Calculated properties

## TiMoSe4 (space group Cm), neutral Se-on-Mo antisite, 36-atom cell
r2SCAN+D3(BJ) results
average outward displacement of the defect's nearest neighbors: 0.054 Å
maximum host-atom displacement: 0.416 Å

## YPo (space group Fm3̄m), (001) surface, t_film = 15.6 Å
HISS results
electronic density of states near the Fermi level (within about 0.2 eV): 0.341 states/eV per atom

## Ti2NbSi6 (space group C222)
r2SCAN+D3(BJ) results
electronic density of states near the Fermi level (within about 0.2 eV): 0.282 states/eV per atom

## Ta3Nb4Mo (space group Im-3m)
r2SCAN meta-GGA results
bulk modulus B: 198 GPa

## V3Ru (space group Cmcm), (001) surface, 10.4 Å film
HSE06 hybrid DFT results
calculated bandgap: 0.0 eV

## ZrSnPtSeS5 (space group Cm)
MS1 results
hole conductivity effective mass (directional harmonic mean): 1.065 m_e

## Ti4GaC3 (space group P63/mmc), N substituting for C (site 2 of 2), 16.7% N
r2SCAN meta-GGA results
electronic density of states near the Fermi level (within about 0.4 eV): 0.306 states/eV per atom

## Lu₂CCl₂ (space group R3̄m), free-standing 2D crystal, layer count 2
HSE06+D3 results
calculated bandgap: 1.8 eV

## strontium monofluorophosphate (space group P2₁/c), (001) surface, t_film = 6.9 Å
r2SCAN+D3(BJ)-ATM results
surface energy σ: 0.4 J/m²

## magnesium tetraboride (space group Pnma)
r2SCAN meta-GGA results
lattice constant a: 5.482 Å
b lattice parameter: 4.380 Å
unit-cell parameter c: 7.399 Å
observed: a = 5.464, b = 4.428, c = 7.472 Å (diffraction, on the paper's own axes)

## WZnAl2 (space group I-4m2), Ta substituting for W, 1 in 9
DFT (PBEsol) results
electronic density of states near the Fermi level (within about 0.4 eV): 0.226 states/eV per atom

## Pd4Ag3Cu (space group C2/m), Au substituting for Ag (next to 4 Ag and 8 Pd), 1 in 12
DFT (PBEsol) results
electronic density of states near the Fermi level (within about 0.4 eV): 0.656 states/eV per atom